Task: estimate the ωB97X result for SrMg5Se2S4 (space group C2).
Answer: calculated band-gap energy 8.39 eV

Task: estimate the hybrid DFT (HSE06) result for Ag7Pt3 (space group No. 25).
Answer: calculated band-gap energy 0.00 eV

Task: estimate the hybrid DFT (HSE06) result for a sheet of LiSO3F (space group C2/m) (1 layer).
Answer: calculated band-gap energy 8.06 eV

Q: What does mBEEF give for TiV2Cr (space group P4/mmm)?
A: The calculated band-gap energy is 0.00 eV.

Q: What does DFT (r2SCAN) give for a (001) film of V4Pd5 (about 7 Å thick, with Pt for the outermost Pd) (remark: doubtful: the cell isn't fully relaxed)?
A: The calculated band-gap energy is 0.00 eV.

Q: What does vdW-DF3-opt2 give for Ba2CN2Br2 (space group No. 12)?
A: The calculated band-gap energy is 3.71 eV.

Q: What does hybrid DFT (HSE06) give for the (101) surface of NbV4Mn5 (space group P4/mmm) (8.5 Å film)?
A: The calculated band-gap energy is 0.00 eV.

Task: estimate the DFT (r2SCAN) result for Na4Al2Sc2Te5Se3 (space group Cm).
Answer: calculated band-gap energy 0.47 eV

Q: What does HSE06+D3(BJ) give for GaSbSe2Te (space group No. 156)?
A: The calculated band-gap energy is 0.00 eV.

Task: estimate the DFT-PBEsol result for a slab cut parallel to the (110) plane of Y5Te (thickness of about 13 Å, with substitution of the outermost Y by Sc).
Answer: calculated band-gap energy 0.00 eV

Q: What does vdW-DF3-opt2 give for a slab cut parallel to the (100) plane of MoB (thickness of about 8 Å, with substitution of the outermost Mo by W)?
A: The calculated band-gap energy is 0.00 eV.

Task: estimate the DFT-PBEsol result for Pb2RuSrO6 (space group No. 14).
Answer: calculated band-gap energy 0.00 eV

Q: What does hybrid DFT (HSE06) give for ordered CdSn0.5Ge0.5As2 (space group No. 121)?
A: The calculated band-gap energy is 0.00 eV.

Q: What does HSE12s give for a (100) film of Rb2PBr5 (about 12 Å thick (on the ordered crystal's own axes), with I for the outermost Br)?
A: The calculated band-gap energy is 2.79 eV.

Q: What does hybrid DFT (HSE06) give for the CoTlCl3 (10-10) surface (space group No. 194) (11.7 Å thick film) (remark: doubtful: the cells may be in different spin or electronic states, so their differences needn't come from the stated change)?
A: The calculated band-gap energy is 3.87 eV.

Task: estimate the DFT (r2SCAN) result for a slab cut parallel to the (100) plane of GaAg2Y8 (thickness: approx. 8 Å, indexing: ordered cell).
Answer: calculated band-gap energy 0.00 eV

Task: estimate the DFT-PBEsol result for SmSF (space group No. 129).
Answer: calculated band-gap energy 0.00 eV
Experimentally, it has a band gap of 2.53 eV (optical absorption edge).

Task: estimate the DFT-PBEsol result for ordered Cs0.5Rb0.5NpCuS3 (space group No. 38).
Answer: calculated band-gap energy 0.00 eV

Q: What does revTPSS give for ordered Y2Hf0.5Zr0.5As2.5P0.5 (space group No. 8)?
A: The calculated band-gap energy is 0.00 eV.

Task: estimate the HISS result for the (110) surface of Y2SiSe (space group I41/amd) (8.1 Å film).
Answer: calculated band-gap energy 0.00 eV

Q: What does DFT (r2SCAN) give for CoMoNb2 (space group No. 225)?
A: The calculated band-gap energy is 0.00 eV.

Q: What does hybrid DFT (HSE06) give for ordered LiHf1.5Zr0.5N3 (space group No. 8)?
A: The calculated band-gap energy is 2.87 eV.

Q: What does hybrid DFT (HSE06) give for the (101) surface of NiAuIn4 (space group P4/mmm) (14.6 Å film)?
A: The calculated band-gap energy is 0.00 eV.

Q: What does hybrid DFT (HSE06) give for the AlP (001) surface (space group No. 136) (11.7 Å thick film)?
A: The calculated band-gap energy is 2.56 eV.
As measured, bulk AlP (F-43m) has a band gap of 2.5 eV (300 K).